Within r²SCAN, rhombohedral FeRuBi2O6 [R3] (remark: doubtful: it includes the strain energy of another functional's geometry) is found to have a formation energy of -1.27 eV per atom.
Within PBE+D3(BJ), rhombohedral ScSb3Se2Te4 [R3m] is found to have a formation energy of -0.47 eV per atom.
Within PBEsol, Pb2AlBiO6 [Fm-3m] is found to have a formation energy of -1.49 eV per atom.
Within PBE+U, orthorhombic Sn3Pt2Eu [Cmcm] is found to have a formation energy of -0.50 eV per atom.
trigonal Pt4S2Se3Te3 [P3m1] was studied in vdW-DF-cx, where its formation energy equals -0.34 eV per atom.
Within LAK, monoclinic V2Nb4C3 [C2/m] (remark: doubtful: it includes the strain energy of another functional's geometry) is found to have a formation energy of -0.54 eV per atom.
rhombohedral CuTi [R-3m] was studied in PET-OMat-S (machine-learned potential), where its formation energy equals 0.09 eV per atom. When CuTi (P4/nmm) is measured, the formation enthalpy is -19.2 kJ/mol, or -0.0995 eV/atom (powder, high-temperature calorimetry).
MoPd2NiGe2 [P-4m2] was studied in PBEsol, where its formation energy equals -0.18 eV per atom.
InAlN2 [P3m1] was studied in PET-MAD-S 1.6 (machine-learned potential), where its formation energy equals -0.77 eV per atom.
tetragonal In4P2AsSb [P-42m] was studied in PBE, where its formation energy equals -0.17 eV per atom.
Within PBE, rhombohedral HfMg2GeO6 [R3] is found to have a formation energy of -2.69 eV per atom.
Within rev-vdW-DF2, Ge2InBiTe5 [P3m1] is found to have a formation energy of -0.16 eV per atom.
Within RPBE, orthorhombic FeCrB2 [Pmc2_1] (remark: doubtful) is found to have a formation energy of -0.38 eV per atom.
rhombohedral AlGaO3 [R-3] (ordered R-3 structure with 62% unlike-atom pairs) was studied in PBEsol, where its formation energy equals -2.54 eV per atom.
GeSi5 [C2/m] was studied in PBEsol, where its formation energy equals 0.01 eV per atom.
rhombohedral Al3InO6 [R3] was studied in r²SCAN (remark: doubtful: it includes the strain energy of another functional's geometry), where its formation energy equals -2.94 eV per atom.